- AgScSeS in R3m: hybrid DFT (HSE06) effective mass of electrons 1.03 m_0
- NiAs-type AlAs in P6₃/mmc, +2% (0001) biaxial strain, out-of-plane dimension fixed: CHGNet 0.3.0 (machine-learned potential) E_strained − E_unstrained 5.671 meV/atom, mean biaxial stress (tension positive) 2.162 GPa
- ε-Ag₃Sn in Pmmn, shear strain of +1.5% between the [010] and [001] directions: AM05 density of electronic states g(E) within roughly 0.2 eV on either side of the Fermi level 0.285 states/eV per atom
- Pt₅SnSb in P4/mmm, at 12 gigapascals: hybrid DFT (HSE06) calculated band gap 0.00 eV
- Hg₂Be₃SSe₄ in R3m: PET-MAD-S 1.6 (machine-learned potential) elastic stiffness c44 17.09 GPa, Poisson's ratio (Hill) 0.320, polycrystalline longitudinal sound velocity 3.928 km/s, aggregate shear-wave velocity V_S 2.019 km/s, Debye temperature from elastic wave velocities 243.7 K
- Cr₂C in Pnnm: PBEsol+DMFT largest persistent d-electron local moment in the paramagnet 0.240 Bohr magnetons, largest instantaneous d-electron local moment 1.931 Bohr magnetons, mass enhancement factor 1.294
- Sc₂Mg₃Ge in Pm: DFT (PBEsol) (remark: doubtful: it relaxed to a cell whose proportions differ from the given one's by over 8%) heat of formation -0.18 eV per atom
- HfSnPt₂Te₈ in P2/m: PET-MAD-S 1.6 (machine-learned potential) (remark: doubtful: it includes the strain energy of another functional's geometry) heat of formation -0.44 eV per atom
- CoAuSn in I4/mmm, at 6 gigapascals: DFT (r2SCAN) density of electronic states g(E) within roughly 0.2 eV on either side of the Fermi level 0.669 states/eV per atom
- VSnS₂Se₂ in Pm: DFT (LDA) density of electronic states g(E) within roughly 0.2 eV on either side of the Fermi level 0.500 states/eV per atom, spin polarization near E_F 23.39 %, max. atomic spin moment m_s 0.540 Bohr magnetons
- YBiO₄ in I4₁/amd, (001) biaxial strain, ε = -0.8%: DFT (PBEsol) effective mass of electrons 0.23 m_0
- KLiTlP in R3m: DFT (LDA) calculated band gap 0.71 eV
- ZrMo₂O₈ in P3̄m1, +2% uniaxial strain parallel to [11̄00]: AK13 (remark: doubtful) harmonic average of the effective mass of holes over crystal directions 4.831 m_0
- Pt₅ZnAl₂ in Cmmm: DFT (PBEsol) calculated band gap 0.00 eV
- La₅Si₂O₁₂ in C2/m: SevenNet-0 (machine-learned potential) (remark: without LO-TO splitting) highest phonon wavenumber at q = 0 (without LO–TO splitting) 653 cm-1
- RuRhNiAg in Cmm2, with the lattice vectors of RuRhNiCu: hybrid DFT (HSE06) density of electronic states g(E) within roughly 0.2 eV on either side of the Fermi level 0.654 states/eV per atom, mean carrier speed at the Fermi energy 5.397 10⁵ m/s
- GeI₃ in R3̄: HSE06+D3 calculated minimum direct band gap 3.007 eV
- C₈H₃₂B₆CrO₂ in P2₁/c, at 1.5 gigapascals: rVV10 (remark: not the ground state; doubtful: the cells may be in different spin or electronic states, so their differences needn't come from the stated change; without LO-TO splitting) highest phonon wavenumber at q = 0 (without LO–TO splitting) 3075 cm-1
- ordered Ga₀.₈Al₀.₂P in R3m, (0001) biaxial strain, ε = +2.4%: DFT (r2SCAN) volume 21.0 A^3/atom
- SrNiHgGa₂ in P4/mmm: rSCAN (remark: doubtful: it includes the strain energy of another functional's geometry) heat of formation -0.32 eV per atom
- In₂Ga₂ZnCuO₈ in Pm, -1% uniaxial strain parallel to [010]: PET-OMat-S (machine-learned potential) volume 12.1 A^3/atom
- Nb₅Mn₄Ru in P4/mmm, (001) biaxial strain, ε = +1%: DFT (r2SCAN) unit-cell parameter a 3.101 angstrom, lattice parameter c 15.31 angstrom, mass per unit volume 8.858 g/cc, mean nearest-neighbour distance 2.656 angstrom, shortest bond length from Mn to its first coordination sphere 2.633 angstrom, largest Mn–ligand distance in the first coordination shell 2.684 angstrom
- KLiCrO₄ in I4̄, (001) biaxial strain, ε = -1%: DFT (r2SCAN) E_strained − E_unstrained 0.462 meV/atom, mean biaxial stress (tension positive) -0.297 GPa
- ScFe₂Ga₄ in I4/mmm: MACE-MPA-0 (machine-learned potential) lowest zone-center optical phonon frequency (negative if imaginary) 94.21 cm-1
- K₂MoOCl₅ in I4mm, under uniaxial strain of -3% in the [100] direction, other dimensions fixed: hybrid DFT (HSE06) total magnetic moment per atom 0.11 μ_B/atom
- MoF₅ in C2/m: rev-vdW-DF2 unit-cell parameter a 9.457 angstrom, b-axis length 14.24 angstrom, lattice parameter c 5.010 angstrom, mass per unit volume 3.794 g/cc, mean nearest-neighbour distance 1.879 angstrom, interaxial angle β in the conventional cell 97.73 degrees [expt.: a = 9.472, b = 14.12, c = 5.086 Å (single crystal, 100 K, single-crystal XRD, on the paper's own axes), density 3.5 g/cm³ (monoclinic, 298 K)]
- CoAu₂SnIn in P3m1: MACE-MPA-0 (machine-learned potential) shear modulus (VRH average) 25.19 GPa, Young's modulus E in the Hill approximation 68.41 GPa, elastic stiffness c11 111.6 GPa, elastic stiffness c12 69.16 GPa, elastic stiffness c13 54.83 GPa, elastic stiffness c33 141.0 GPa
- CaMgO₂ in Pmmn: optB88-vdW volume 11.9 A^3/atom
- AlTeS in P2₁/c, shear strain of +3% between the [010] and [001] directions: BEEF-vdW (remark: doubtful) density of electronic states g(E) within roughly 0.4 eV on either side of the Fermi level 0.211 states/eV per atom
- 4H-Ge, +3% uniaxial strain parallel to [0001]: DFT (r2SCAN) E_strained − E_unstrained 9.342 meV/atom, uniaxial stress (tension positive) 4.269 GPa
- Ga₄AlBAs₆ in P3m1: GFN1-xTB (tight binding) volume 21.8 A^3/atom
- post-aragonite CaCO₃: rSCAN (remark: doubtful) effective mass of electrons 1.82 m_0